Calculated properties

PBE+D3(BJ) gives Ti2CS2 (space group I4/mmm) an elastic constant C44 of 18.30 GPa.
PET-MAD-S 1.6 (machine-learned potential) predicts that trigonal AuInSe₂ (space group P3m1) has an elastic constant C44 of 4.67 GPa.
SevenNet-0 (machine-learned potential) predicts that tetragonal BaSnO₂S (space group P4/mmm) has an elastic constant C44 of 33.36 GPa, a Poisson's ratio (Hill average) of 0.274, a longitudinal speed of sound in a polycrystal of 5.454 km/s, a transverse speed of sound in a polycrystal of 3.041 km/s and an elastic Debye temperature of 381.9 K.
GGA-PBE predicts that cubic Ni (space group Fd3̄m) has an elastic constant C44 of 87.94 GPa, a largest spin moment on one atom of 0.597 μB, a Poisson's ratio (Hill average) of 0.303, a longitudinal speed of sound in a polycrystal of 5.673 km/s, a transverse speed of sound in a polycrystal of 3.018 km/s and an elastic Debye temperature of 445.1 K. Measurements on Ni (Fm-3m) find an ordered moment of 0.62 μB (for Ni, neutron scattering), a longitudinal speed of sound of 5608 m/s, or 5.608 km/s (293 K, unmagnetised, soft) and a transverse speed of sound of 3 km/s (298 K). Measurements on Ni (fcc, Fm-3m) find a Poisson's ratio of 0.31 and a Debye temperature of 375 K (mean value).
r²SCAN predicts that B2 MgY has an elastic constant C44 of 45.59 GPa, a Poisson's ratio (Hill average) of 0.243, a longitudinal speed of sound in a polycrystal of 4.878 km/s, a transverse speed of sound in a polycrystal of 2.841 km/s and an elastic Debye temperature of 310.1 K. In experiments on it, the C44 is 39 GPa.
MACE-MPA-0 (machine-learned potential) gives rhombohedral Ga₂Al₂PSb₃ (space group R3m) an elastic constant C44 of 24.37 GPa.
PET-OMat-S (machine-learned potential) predicts that tetragonal TaVRh₂ (space group P4/mmm) has an elastic constant C44 of 114.3 GPa, a Poisson's ratio (Hill average) of 0.323, a longitudinal speed of sound in a polycrystal of 5.263 km/s, a transverse speed of sound in a polycrystal of 2.691 km/s and an elastic Debye temperature of 365.6 K.
PET-OMat-S (machine-learned potential) predicts that tetragonal PbCdSSe (space group P4/mmm) has an elastic constant C44 of 18.55 GPa, a Poisson's ratio (Hill average) of 0.283, a longitudinal speed of sound in a polycrystal of 3.597 km/s, a transverse speed of sound in a polycrystal of 1.978 km/s and an elastic Debye temperature of 222.6 K.